{"formula": "ScIn2GaO6", "sg": "R3", "case": "Pb substituting for Ga, 1 in 4", "xc": "DFT (PBE)", "cell parameter a [Å]": 5.452, "lattice constant c [Å]": 14.57, "doped-site bond distance d_avg, averaged over the 6 nearest neighbours [Å]": 2.324, "relative change in volume per atom [%]": 3.481}
{"formula": "Se1 Te3 W1 Zr1", "sg": "P3m1", "case": "Zr-site Nb, 1 in 4", "xc": "rev-vdW-DF2", "cell parameter a [Å]": 3.629, "lattice constant c [Å]": 13.83, "doped-site bond distance d_avg, averaged over the 6 nearest neighbours [Å]": 2.720, "relative change in volume per atom [%]": -1.610}
{"formula": "orthorhombic perovskite BaPbO₃", "xc": "DFT (PBEsol)", "cell parameter a [Å]": 6.037, "b [Å]": 8.541, "lattice constant c [Å]": 6.130, "measured": "a = 6.02, b = 6.063, c = 8.501 Å (orthorhombic distorted perovskite, ceramic, 300 K, Ibmm setting, X-ray powder diffraction, on the paper's own axes)"}
{"formula": "C1 Ge1 Si2", "sg": "P4̄m2", "xc": "r2SCAN meta-GGA", "cell parameter a [Å]": 3.484, "lattice constant c [Å]": 9.935}
{"formula": "As2 Fe2 K1", "sg": "I4/mmm", "xc": "DFT (PBEsol)", "cell parameter a [Å]": 3.679, "lattice constant c [Å]": 13.88, "ρ [g/cm3]": 5.315, "mean NN distance [Å]": 2.511, "shortest interatomic distance d_min [Å]": 2.306, "measured": "a = 3.825, c = 13.785 Å (1.7 K, neutron powder diffraction)"}
{"formula": "O4 Si1 Sn1", "sg": "P4̄2₁m", "xc": "DFT (PBE)", "cell parameter a [Å]": 4.523, "lattice constant c [Å]": 5.975, "ρ [g/cm3]": 5.727, "mean NN distance [Å]": 1.845, "shortest interatomic distance d_min [Å]": 1.804}
{"formula": "Ge5 Sn3", "sg": "Cm", "xc": "r2SCAN meta-GGA", "cell parameter a [Å]": 15.87, "b [Å]": 4.234, "lattice constant c [Å]": 7.355, "ρ [g/cm3]": 5.449, "mean NN distance [Å]": 2.562, "angle between the a and c axes of the conventional cell [degrees]": 117.5}
{"formula": "In1 Sb1", "sg": "P3m1", "xc": "DFT (PBE)", "cell parameter a [Å]": 4.681, "lattice constant c [Å]": 7.699}
{"formula": "PtHg4", "sg": "Im-3m", "case": "Mg substituting for Hg, 25% Mg", "xc": "r2SCAN meta-GGA", "cell parameter a [Å]": 6.239, "doped-site bond distance d_avg, averaged over the 2 nearest neighbours [Å]": 2.624, "relative change in volume per atom [%]": -3.249}
{"formula": "TiSnS3Se", "sg": "P3m1", "case": "Sb substituting for S (site 1 of 3), under +1.6% of biaxial strain in the (0001) plane, 1 in 12", "xc": "PBE+D3(BJ)", "cell parameter a [Å]": 3.615, "lattice constant c [Å]": 11.60, "doped-site bond distance d_avg, averaged over the 3 nearest neighbours [Å]": 2.939, "relative change in volume per atom [%]": 1.427}
{"formula": "Li5NCl2", "sg": "R-3m", "xc": "DFT (PBEsol)", "cell parameter a [Å]": 3.605, "lattice constant c [Å]": 28.36}
{"formula": "Na4CaCS", "sg": "P-6m2", "case": "Cl substituting for S, 1 in 4", "xc": "DFT (PBEsol)", "cell parameter a [Å]": 4.509, "lattice constant c [Å]": 8.746, "doped-site bond distance d_avg, averaged over the 8 nearest neighbours [Å]": 3.044, "relative change in volume per atom [%]": 2.286}
{"formula": "orthorhombic perovskite BaZrS₃", "xc": "r2SCAN meta-GGA", "cell parameter a [Å]": 8.798, "b [Å]": 3.900, "lattice constant c [Å]": 14.44, "measured": "a = 7.053, b = 9.973 Å (orthorhombic distorted perovskite (GdFeO3 type), powder, Pnma setting, X-ray diffraction, on the paper's own axes)"}
{"formula": "La3 O6 Y1", "sg": "P3m1", "case": "O-site F (site 3 of 6), 1 in 18", "xc": "DFT-LDA", "cell parameter a [Å]": 3.853, "lattice constant c [Å]": 11.62, "doped-site bond distance d_avg, averaged over the 6 nearest neighbours [Å]": 2.758, "relative change in volume per atom [%]": 0.252}
{"formula": "Ge1 Si3 Sn2", "sg": "P3m1", "case": "Sn-site Bi (site 1 of 2), 12.5% Bi", "xc": "DFT (PBEsol)", "cell parameter a [Å]": 4.147, "lattice constant c [Å]": 10.19, "doped-site bond distance d_avg, averaged over the 4 nearest neighbours [Å]": 2.757, "relative change in volume per atom [%]": 1.250}
{"formula": "C8 Si7 Sn1", "sg": "Cm", "xc": "r2SCAN meta-GGA", "cell parameter a [Å]": 21.28, "b [Å]": 3.136, "lattice constant c [Å]": 5.441, "angle between the a and c axes of the conventional cell [degrees]": 104.8}
{"formula": "Ag1 Al1", "sg": "Pm", "xc": "r2SCAN meta-GGA", "cell parameter a [Å]": 5.592, "b [Å]": 2.907, "lattice constant c [Å]": 8.083}
{"formula": "Ni2 P1 S6 Sb1", "sg": "P31m", "case": "Ni-site Cu, 25% Cu", "xc": "rev-vdW-DF2", "cell parameter a [Å]": 5.947, "lattice constant c [Å]": 6.214, "doped-site bond distance d_avg, averaged over the 6 nearest neighbours [Å]": 2.439, "relative change in volume per atom [%]": 0.155}
{"formula": "Al1 Ga3 Sb4", "sg": "Pmm2", "xc": "DFT-LDA", "cell parameter a [Å]": 4.304, "b [Å]": 8.609, "lattice constant c [Å]": 6.056}
{"formula": "D019 Ti₃Ga", "sg": "P6₃/mmc", "case": "Ti-site Mn, 1 in 18", "xc": "r2SCAN meta-GGA", "cell parameter a [Å]": 5.676, "lattice constant c [Å]": 4.608, "doped-site bond distance d_avg, averaged over the 12 nearest neighbours [Å]": 2.825, "relative change in volume per atom [%]": -0.483}
{"formula": "Cd1 O3 Zr1", "sg": "R3c", "case": "Zr-site Nb, 1 in 6", "xc": "DFT (PBEsol)", "cell parameter a [Å]": 5.572, "lattice constant c [Å]": 14.28, "doped-site bond distance d_avg, averaged over the 6 nearest neighbours [Å]": 2.012, "relative change in volume per atom [%]": -0.799}
{"formula": "Li1 Na1 Nb2 O6", "sg": "R3", "xc": "DFT (PBE)", "cell parameter a [Å]": 5.393, "lattice constant c [Å]": 14.01}
{"formula": "PtSTe", "sg": "P3m1", "xc": "PBE+D3(BJ)", "cell parameter a [Å]": 3.838, "lattice constant c [Å]": 4.727}
{"formula": "Fe1 Mo2", "case": "thin film exposing the (001) face, about 13 Å thick ({110} on the underlying cubic axes)", "xc": "DFT (PBE)", "cell parameter a [Å]": 3.147, "b [Å]": 4.274, "mean NN distance [Å]": 2.585, "height difference Δz between the highest and lowest atoms [Å]": 10.53}